According to WC, L21 AuAgZn2 has a density of states within about 0.2 eV of the Fermi energy of 0.235 states/eV per atom and a Fermi velocity averaged over the Fermi surface of 14.29 10⁵ m/s.
According to PBEsol, PtNi2 (Immm) has a density of states within about 0.2 eV of the Fermi energy of 1.542 states/eV per atom, a Fermi velocity averaged over the Fermi surface of 2.626 10⁵ m/s, a degree of spin polarisation around EF of -71.69 % and a maximum spin magnetic moment on a single atom of 0.740 Bohr magnetons.
At the PBEsol level, LiMgPdSn-type VFeCoSi shows a density of states within about 0.2 eV of the Fermi energy of 0.531 states/eV per atom, a Fermi velocity averaged over the Fermi surface of 2.032 10⁵ m/s, a degree of spin polarisation around EF of 82.17 % and a maximum spin magnetic moment on a single atom of 0.978 Bohr magnetons.
At the r²SCAN+rVV10 level, the TaVN2 (100) surface (Imm2, #44) (slab thickness = 5.7 Å) shows a density of states within about 0.2 eV of the Fermi energy of 0.735 states/eV per atom.
According to PBE+D3(BJ), a two-dimensional (2D) nanosheet of SnSeTe (P3m1, #156) (4-layer slab) has a density of states within about 0.2 eV of the Fermi energy of 0.401 states/eV per atom.
According to PBEsol, the (0001) surface of TiW2 (P-3m1) (13.7 Å film) has a density of states within about 0.2 eV of the Fermi energy of 0.984 states/eV per atom.
At the PW91 level, the 4H-Ag (0001) surface (P63/mmc, #194) (slab thickness = 11.7 Å) shows a density of states within about 0.2 eV of the Fermi energy of 0.290 states/eV per atom.
At the revPBE level, a film with its surfaces parallel to the (100) planes of GeTe (roughly 12 Å in thickness, outermost Ge sites occupied by Cd) shows a density of states within about 0.2 eV of the Fermi energy of 0.282 states/eV per atom.
At the r²SCAN level, the (111) surface of CeAl3 (Pm-3m) (9.9 Å film) (remark: doubtful) shows a density of states within about 0.2 eV of the Fermi energy of 1.331 states/eV per atom.
According to PBE, TaTiSi2 (Cmmm, #65) has a density of states within about 0.2 eV of the Fermi energy of 0.555 states/eV per atom and a Fermi velocity averaged over the Fermi surface of 4.622 10⁵ m/s.
According to revPBE, the (11-20) surface of delta-WN (P-6m2) (5.7 Å film) (remark: doubtful) has a density of states within about 0.2 eV of the Fermi energy of 0.335 states/eV per atom.
According to PBE, the (110) surface of LiRuGa2 (Fm-3m) (8.6 Å film) has a density of states within about 0.2 eV of the Fermi energy of 0.397 states/eV per atom.
According to r²SCAN, TaWN2 (Imm2, #44) has a density of states within about 0.2 eV of the Fermi energy of 0.355 states/eV per atom.
At the PBE level, the InSn (10-10) surface (P63/mmc, #194) (slab thickness = 4.0 Å) (remark: doubtful) shows a density of states within about 0.2 eV of the Fermi energy of 0.720 states/eV per atom.
At the PBE level, the TiVC2 (110) surface (P4/mmm, #123) (slab thickness = 12.6 Å) shows a density of states within about 0.2 eV of the Fermi energy of 0.358 states/eV per atom.
According to rVV10, ScZr3Si4 (Imm2) has a density of states within about 0.2 eV of the Fermi energy of 0.445 states/eV per atom.
At the r²SCAN level, CuRu3 (Pm-3m, #221) shows a density of states within about 0.2 eV of the Fermi energy of 0.887 states/eV per atom, a Fermi velocity averaged over the Fermi surface of 4.666 10⁵ m/s, a degree of spin polarisation around EF of 3.00 % and a maximum spin magnetic moment on a single atom of 0.957 Bohr magnetons.
At the PBEsol level, a film with its surfaces parallel to the (110) planes of NaBi (slab thickness ca. 12 Å, Miller indices {100} referred to the underlying cubic lattice) (remark: doubtful) shows a density of states within about 0.2 eV of the Fermi energy of 0.613 states/eV per atom.
At the PBEsol level, FeB-type HfSi (Pnma, #62) shows a density of states within about 0.2 eV of the Fermi energy of 0.217 states/eV per atom.
According to PBE, the VCrPt4 (100) surface (C2/m, #12) (slab thickness = 16.8 Å) (remark: not the ground state) has a density of states within about 0.2 eV of the Fermi energy of 0.933 states/eV per atom, a degree of spin polarisation around EF of 19.63 % and a maximum spin magnetic moment on a single atom of 2.991 Bohr magnetons.
At the PBEsol level, the GaSnTe2 (110) surface (P4/mmm, #123) (slab thickness = 6.1 Å) shows a density of states within about 0.2 eV of the Fermi energy of 0.475 states/eV per atom.
According to PBE, NiAs-type CrSe (P63/mmc, #194) (remark: not the ground state) has a density of states within about 0.2 eV of the Fermi energy of 0.576 states/eV per atom, a degree of spin polarisation around EF of 36.17 % and a maximum spin magnetic moment on a single atom of 3.557 Bohr magnetons. In the lab, CrSe (P63/mmc) shows an ordered moment of 2.9 μB (powder, for Cr, in the basal plane, neutron diffraction).
At the PBE level, Pt2Mo-type VNi2 (Immm) shows a density of states within about 0.2 eV of the Fermi energy of 0.846 states/eV per atom and a Fermi velocity averaged over the Fermi surface of 3.528 10⁵ m/s.
At the PBEsol level, the TaNbN (100) surface (P4/nmm, #129) (slab thickness = 4.7 Å) shows a density of states within about 0.2 eV of the Fermi energy of 0.793 states/eV per atom.